First-principles data

crystal; symmetry; case; lab value; theory; remark; result
AlLuO3; P3m1; on the lattice of ScLuO3; -; DFT-PBE; without LO-TO splitting; top optical phonon 731 cm-1
Ga2AlPAs2; #119; -; -; TPSS; -; volume 22 Å³/atom
GeSi3; #156; biaxial ε∥ = +2%, (10-10) plane; Si0.75Ge0.25 (diamond-type random alloy, Fd-3m): highest zone-centre phonon 502 cm⁻¹ (film, 300 K, Raman scattering); Tersoff (force field); without LO-TO splitting; top optical phonon 505 cm-1
Cd4HfSnO8; #10; -; -; HSE06@PBE; -; calculated smallest direct gap 2.209 eV
Cr3NaN; #115; -; -; PET-OMat-S (machine-learned potential); doubtful; energy of formation 0.4 eV/atom
Ti2AlCu; #123; -; -; DFT-PBEsol; -; "density of states within about 0.2 eV of the Fermi level 0.854 states/eV per atom; mean Fermi velocity 2.765 10⁵ m/s"
Rb2MnSe2; #72; -; volume 33.13 Å³/atom (diffraction); DFT-PBE; -; volume 34 Å³/atom
GaBNAs; #156; at 1 GPa; -; DFT-r2SCAN; -; density of states within about 0.2 eV of the Fermi level 0.183 states/eV per atom
Ga4Se3S; #160; -; -; PBE+D3(BJ); -; "density 4.806 g/cm³; mean distance to the nearest neighbour 2.436 Å; lattice constant a 3.728 Å; lattice constant c 47.18 Å; mean distance from the Ga site to its 4 nearest neighbours 2.444 Å"
Ag3Fe; #225; -; -; DFT-PBE; -; calculated band gap 0.0 eV
BaSrHf2O6; #123; under uniaxial strain of +2% in the [010] direction; -; GW (G0W0 from PBE); -; calculated smallest direct gap 5.289 eV
Cd2ZnSe3; #119; -; -; DFT-PBE; -; "elastic constant C33 64.54 GPa; elastic constant C44 24.03 GPa; Poisson's ratio (Hill average) 0.336; longitudinal speed of sound in a polycrystal 3.700 km/s; transverse speed of sound in a polycrystal 1.837 km/s; elastic Debye temperature 203.0 K"
TaNbRu5Pt; Pmm2; -; -; PW91; -; calculated band gap 0.0 eV
calcite-type vanadium(III) borate; -; ↑↓↑↓ spin stacking of (0001) planes; -; DFT-PBE; -; calculated band gap 0.3 eV
WMoN2; Pmm2; +2.25% shear strain between [010] and [100]; -; DFT-PBEsol; -; "density of states within about 0.2 eV of the Fermi level 0.511 states/eV per atom; mean Fermi velocity 5.518 10⁵ m/s; energy relative to the unstrained cell 2.277 meV/atom; shear stress 3.105 GPa"
Cd2SnGeO6; #146; -; -; SevenNet-l3i5+D3(BJ) (machine-learned potential); -; "shear modulus (Hill average) 71.76 GPa; Young's modulus (Hill average) 187.7 GPa; elastic constant C11 309.9 GPa; elastic constant C12 148.7 GPa; elastic constant C13 107.8 GPa; elastic constant C33 184.4 GPa"
In2Cu; P-3m1; -; -; DFT-PBE; -; "density 7.587 g/cm³; mean distance to the nearest neighbour 2.750 Å; lattice constant a 3.381 Å; lattice constant c 6.482 Å; mean distance from the In site to its 12 nearest neighbours 3.192 Å"
Si3CSn2; #156; at 8 GPa; -; DFT-PBEsol; -; "density 5.546 g/cm³; mean distance to the nearest neighbour 2.268 Å; shortest distance from Si to its first shell of neighbours 1.834 Å; longest distance from Si to its first shell of neighbours 2.940 Å; change in volume -20.37 %"
TiSi; Cmmm; -1.2% biaxial strain in the (100) plane; -; WC; -; density of states within about 0.2 eV of the Fermi level 0.559 states/eV per atom
Ba3Hf2SnO9; #164; -; -; MACE-MPA-0 (machine-learned potential); -; "shear modulus (Hill average) 91.27 GPa; Young's modulus (Hill average) 227.5 GPa; Poisson's ratio (Hill average) 0.246; longitudinal speed of sound in a polycrystal 5.921 km/s; transverse speed of sound in a polycrystal 3.435 km/s; elastic Debye temperature 462.6 K"
ScInSe2Te; #160; -; -; PBE+D3(BJ); -; "density 5.632 g/cm³; mean distance to the nearest neighbour 2.751 Å; lattice constant a 4.000 Å; lattice constant c 28.43 Å; mean distance from the In site to its 6 nearest neighbours 2.902 Å"
NdFeNi4; P-6m2; at 4 GPa; NdFeNi4 (P6/mmm) at ambient pressure: saturation moment per atom 0.895 μB; DFT-PBEsol; -; net moment 1.1 μB/atom
WGePt; #107; lattice fixed to that of WGeSi; -; DFT-PBE; -; "density of states within about 0.2 eV of the Fermi level 0.804 states/eV per atom; mean Fermi velocity 4.380 10⁵ m/s"
Ruddlesden-Popper Sr2TiO4; I4/mmm; -; band gap 3.46 eV (K2MgF4-type layered perovskite, powder, diffuse reflectance spectroscopy); RPBE; -; calculated band gap 2.0 eV